Ba2YNbO6 [Fm-3m]; PET-OMAD-S (machine-learned potential) (remark: without LO-TO splitting); ω_max(Γ) 789 cm-1 [observed: highest zone-centre phonon = 806 cm⁻¹ (powder, Raman)]